Ni3CuSn2 in P-6m2, (11-20) surface, 6.5 Å film by r2SCAN => density of electronic states g(E) within roughly 0.2 eV on either side of the Fermi level 0.676 states/eV per atom
ScAuGe in F-43m by r2SCAN (remark: doubtful: it includes the strain energy of another functional's geometry) => formation energy from the elements -0.78 eV atom⁻¹
Al2GaAs3 in P3m1, (11-20) surface, 4.0 Å film by SCAN (remark: doubtful: it includes the strain energy of another functional's geometry) => specific surface energy 0.66 J/m^2
1T-TiTe2, atomically thin sheet, layer count 2 by r²SCAN+D3(BJ)-ATM => density of electronic states g(E) within roughly 0.2 eV on either side of the Fermi level 0.367 states/eV per atom
t-ZrO2 (1 0 0), d_slab = 9.0 Å by PBEsol => calculated energy band gap 3.02 eV; vs experiment: bulk ZrO2 (tetragonal, P42/nmc): band gap = 5.8 eV
IrRe3 in No. 139 by PET-MAD-S 1.6 (machine-learned potential) => volume per atom 14.5 Å³ per atom
Ge3Si3N8 in No. 174, S dopant on a N site (S_N) (next to 2 Ge and 1 Si), 1 of 16 replaced by r2SCAN => total spin moment per cell 1 μB, largest single-site spin moment (m_max) 0.237 μB
orthorhombic CaCl2 in Pnnm by PBEsol => formation energy from the elements -2.44 eV atom⁻¹; vs experiment: formation enthalpy = -795.7 kJ/mol (298 K, experimental value from the JANAF tables)
Si4Ge3C in P-43m by PET-OMat-S (machine-learned potential) => modulus of rigidity (Hill average) 50.63 GPa, Hill-averaged Young's modulus 128.1 GPa, energy relative to the composition-weighted average of SiGe and SiC in their F-43m forms 251.9 meV/atom, ν (Hill average) 0.265, hardness (Vickers, empirical estimate) 7.644 GPa, speed of sound (longitudinal, polycrystalline) 6.416 km/s
alarsite (AlAsO4) by PBEsol => unit-cell edge length a 5.044 angstrom, unit-cell edge length c 11.34 angstrom, density ρ 3.307 g/cm^3, average nearest-neighbour interatomic distance 1.715 angstrom, avg. distance from As to its 4 NNs 1.707 angstrom; vs experiment: a = 5.022, c = 11.215 Å (173 K, diffraction), density = 3.25 g/cm³ (trigonal, 298 K)
InGaO3 (10-11) in No. 148, d_slab = 8.6 Å by PBE => electron affinity χ 5.15 eV
rock-salt PbTe (1 1 0), d_slab = 9.1 Å by HSE03 => calculated Eg (direct) 1.249 eV; vs experiment: bulk PbTe (rocksalt, Fm-3m): smallest direct gap = 0.32 eV (300 K, direct)
Sn4Pd (0 0 1) in No. 68, d_slab = 12.8 Å by vdW-DF-cx (remark: doubtful: it includes the strain energy of another functional's geometry) => specific surface energy 0.93 J/m^2
In2Zn3S6 in No. 156, Al dopant on a Zn site (Al_Zn) (site 3 of 3), 1 of 9 replaced by PET-OMat-S+D3(BJ) (machine-learned potential) => substitution energy 0.34 eV
TaHfSe4, Cl dopant on a Se site (Cl_Se) (next to 1 Hf and 2 Ta) in a sheet, 4.17% Cl substitution by PBE => vertical height h between the lowest and highest atoms 3.446 angstrom, average of the 3 shortest interatomic distances from the doping site 2.739 angstrom, per-atom area change ΔA/A0 0.086 %
LiCuGa2S4 in Fmm2 by PBEsol => unit-cell edge length a 7.445 angstrom, length of lattice vector b 7.447 angstrom, unit-cell edge length c 11.04 angstrom, density ρ 3.672 g/cm^3, average nearest-neighbour interatomic distance 2.298 angstrom, avg. distance from Cu to its 4 NNs 2.278 angstrom